TiSi (Cmmm, no. 65), under uniaxial strain of +2% in the [100] direction
functional: DFT (LDA)
softest optical mode frequency at q = 0 (negative if unstable): 154.6 cm-1

AlBN2 (R3m, no. 160), (0001) in-plane biaxial strain of -1%
functional: DFT (r2SCAN)
electron effective mass m*: 0.42 m0

As3N5 (Imm2), +2.4% biaxial strain in the (100) plane
functional: DFT-PBEsol
volume per atom: 12 Å³ per atom

cuprite Cu2O, (001) in-plane biaxial strain of +1.2%
functional: DFT-PBEsol
softest optical mode frequency at q = 0 (negative if unstable): 63.49 cm-1

ScAsSe2Te, two-dimensional structure, keeping the ScSbSe2Te lattice
functional: HSE06+D3(BJ)
remark: doubtful
E_vac − E_VBM: 5.1 eV

ordered Sc0.5In0.5N (P4/mmm, no. 123), uniaxial [001] strain of +3%, laterally clamped
functional: DFT-PBE
remark: without LO-TO splitting
maximum zone-center phonon frequency (no LO-TO splitting): 444 cm-1

SrFe2ZrO6 (P4/mmm, no. 123), at 3 gigapascals
functional: DFT (r2SCAN)
calculated VBM–CBM gap: 0.0 eV

ordered MnP0.5As0.5 (Pmn21, no. 31), +3% (001) biaxial strain, out-of-plane dimension fixed
functional: DFT-PBEsol
calculated VBM–CBM gap: 0.0 eV

Al3PAs2 (Cc, no. 9)
functional: GFN1-xTB (tight binding)
G_Hill: 31.84 GPa
Young's modulus (Voigt–Reuss–Hill average): 82.74 GPa
frequency of the highest optical mode at Γ in the computed cell: 406.9 cm-1
ΔE relative to the Imm2 configuration: -0.321 meV/atom

B3N2P (Imm2, no. 44)
functional: PET-MAD-S 1.6 (machine-learned potential)
volume per atom: 8 Å³ per atom

rock-salt HfN (Fm-3m)
functional: PW91
average DOS within approximately ±0.2 eV of the Fermi level: 0.311 states/eV per atom
average Fermi velocity: 10.69 10⁵ m/s
G_Hill: 158.5 GPa
Young's modulus (Voigt–Reuss–Hill average): 398.2 GPa
elastic tensor component C11: 591.8 GPa
elastic tensor component C12: 112.5 GPa
observed: shear modulus 202 GPa (cubic), Young's modulus 411 GPa (rock salt), C11 679 GPa (rock salt), C12 119 GPa (295 K, neutron scattering)

ThAl4C4 (I4/m, no. 87)
functional: DFT (r2SCAN)
calculated VBM–CBM gap: 0.2 eV

Hf6CoNi3Si6 (Cm, no. 8), (001) in-plane biaxial strain of +0.75%
functional: PW91
average DOS within approximately ±0.4 eV of the Fermi level: 0.525 states/eV per atom

Sc2BiAlO6 (R3)
functional: MACE-MPA-0+D3(BJ) (machine-learned potential)
formation enthalpy: -2.9 eV per atom

ordered W0.5Mo0.5Te2, two-dimensional structure, +0.75% in-plane uniaxial strain perpendicular to the shortest lattice vector
functional: DFT-PBEsol
lattice constant a: 3.490 Å
unit-cell parameter b: 6.097 Å
mean distance to the closest neighbouring atom: 2.708 Å
thickness between the outermost atoms: 3.604 Å
shortest center-to-vertex distance in the W coordination polyhedron: 2.711 Å
longest W bond length in the first coordination shell: 2.713 Å

ordered SnS1.5Se0.5 (Cm, no. 8), Cm atomic arrangement
functional: PBE+D3(BJ)
mass density: 4.918 g/cm^3
mean distance to the closest neighbouring atom: 2.603 Å

LaLuO3 (P3m1), -2% biaxial strain in the (0001) plane
functional: DFT (r2SCAN)
strain energy: 11.40 meV/atom
⟨σ_∥⟩ (tension positive): -6.087 GPa

FeSe (Cmme, no. 67)
functional: HSE03
maximum site-projected spin moment: 3.053 μ_B

Cd2HgS2Se (P3m1), +0.8% biaxial strain in the (0001) plane
functional: DFT (r2SCAN)
volume per atom: 27 Å³ per atom

CoAgSi2 (Pmn21, no. 31)
functional: DFT-PBE
average DOS within approximately ±0.2 eV of the Fermi level: 0.415 states/eV per atom

RhCu3 (Cmmm)
functional: DFT-PBE
remark: doubtful: it includes the strain energy of another functional's geometry
formation enthalpy: 0.0 eV per atom

WGeSi (Cm, no. 8), (001) in-plane biaxial strain of +2%
functional: PET-OMat-S (machine-learned potential)
strain energy: 13.80 meV/atom
⟨σ_∥⟩ (tension positive): 7.300 GPa

AuCu3-type ScIn3 (Pm-3m)
functional: DFT-PBE
remark: doubtful
average DOS within approximately ±0.2 eV of the Fermi level: 0.522 states/eV per atom
average Fermi velocity: 5.713 10⁵ m/s

CsGdZnTe3 (P21/m, no. 11)
functional: PBE+U
lattice constant a: 4.476 Å
unit-cell parameter b: 11.85 Å
unit-cell parameter c: 8.949 Å
cell angle beta (conventional cell): 104.5 °

SrYIr4C4 (F222)
functional: MACE-MPA-0 (machine-learned potential)
formation enthalpy: 0.0 eV per atom

SnO2 (Fd-3m, no. 227)
functional: PBE+D2
volume per atom: 29 Å³ per atom
observed: SnO2 (P42/mnm): volume 11.91 Å³/atom (diffraction)

GaAl2P2As (Cm, no. 8), (001) in-plane biaxial strain of +3%
functional: SevenNet-0 (machine-learned potential)
volume per atom: 23 Å³ per atom

ordered TiW0.5Mo0.5Si2 (Pmm2, no. 25), +3% (001) biaxial strain, out-of-plane dimension fixed
functional: DFT-PBEsol
average DOS within approximately ±0.2 eV of the Fermi level: 0.442 states/eV per atom
strain energy: 34.39 meV/atom
⟨σ_∥⟩ (tension positive): 12.00 GPa

MgSnO2 (Amm2, no. 38)
functional: PBE+D3(BJ)
volume per atom: 14 Å³ per atom

ordered Ga0.75Al0.25As (Cm, no. 8), +1% (001) biaxial strain, out-of-plane dimension fixed
functional: GFN1-xTB (tight binding)
softest optical mode frequency at q = 0 (negative if unstable): 47.77 cm-1

Sb2STe2 (R3m, no. 160), at 6 gigapascals
functional: PBEsol+D3(BJ)
volume per atom: 25 Å³ per atom

ordered GaAs0.6Sb0.4 (Cm, no. 8), (001) in-plane biaxial strain of -3.6%
functional: MACE-MPA-0 (machine-learned potential)
volume per atom: 25 Å³ per atom